DFT results

| Crystal | Symmetry | System | expt. | Functional | Remark | Result |
|---|---|---|---|---|---|---|
| ZnGa2ZrN4 | P3m1 | (11-20) surface | - | DFT-r2SCAN | - | E$_{vac}$ − E$_{VBM}$ (slab's XC functional) 5.12 eV; E$_{vac}$ − E$_{CBM}$ with the slab's XC functional 2.90 eV |
| tetragonal K$_{2}$Li$_{3}$InS$_{4}$ | P4$_{2}$22 | - | - | DFT-PBEsol | - | net magnetic moment μ 0.00 μB per atom |
| Bi2OS2 | P4/nmm | - | - | r²SCAN+rVV10 | - | net magnetic moment μ 0.00 μB per atom |
| BaPdGe3 | I4mm | (110) surface | - | r²SCAN+rVV10 | - | workfunction 3.63 eV |
| cubic Na3SbSe4 | I-43m | interstitial H | - | r²SCAN+rVV10, against HSE06's band edges | - | donor ionization energy 0.76 eV; deepest defect level measured from the nearest band edge 0.76 eV |
| monoclinic Ag$_{2}$CdIn$_{2}$S$_{5}$ | P2$_{1}$ | - | - | DFT-r2SCAN | - | E$_{f}$ -0.61 eV/atom |
| magnesium-doped CuScO$_{2}$ with a dopant concentration of 10^18 cm⁻³, annealed at 350 °C after growth at 640 °C, an anion share of 0.3, a copper share of 1 and a hydrogen partial pressure of 10^−1.5 bar | - | - | - | HSE06 defect energies in mass-action equilibrium | hydrogen from H2 or its compound with the anion, whichever gives it the lower chemical potential | log10 of the free hole concentration p in cm⁻³ 17.33; decimal logarithm of the compensation charge density in cm⁻³ 14; chemical potential excess over saturation -0.175 eV |
| tetragonal Li$_{2}$CaSiO$_{4}$ | I$\bar{4}$2m | - | - | an estimate of Ce³⁺'s light (PBEsol ΔSCF and a learned potential's force constants) | - | predicted Stokes shift ΔS of the Ce³⁺ activator 0.19 eV; predicted full width at half maximum of each of the two Ce³⁺ emission sub-bands at room temperature 181 meV |
| tetragonal Rb$_{3}$ZnH$_{5}$ | I4/mcm | - | - | DFT-r2SCAN | - | D$_{calc}$ 3.05 g/cm³; formation energy ΔE$_{cp}$ relative to the most competing phases 0 meV atom⁻¹; cohesion energy 2.02 eV/atom |
| H$_{3}$C-Si(NH)-O-Si-H dimer structure | - | - | - | DFT-PBE | - | strain and steric energy 1.08 eV per dimer |
| tetragonal CaThSc$_{2}$Si$_{2}$ | P4/nmm | - | - | DFT-r2SCAN | - | maximum local magnetic moment 0.49 μ_B; spontaneous magnetization 0.00 T; absolute DOS spin polarization at E$_{F}$ 0.0 %; energy of the lowest non-ferromagnetic order relative to the ferromagnetic state -9 meV per magnetic atom |
| cubic Tl$_{3}$VS$_{4}$ | I$\bar{4}$3m | - | band gap 1.76 eV (cubic, photoconductivity) | DFT-HSE06 | - | calculated band-gap energy 2.73 eV |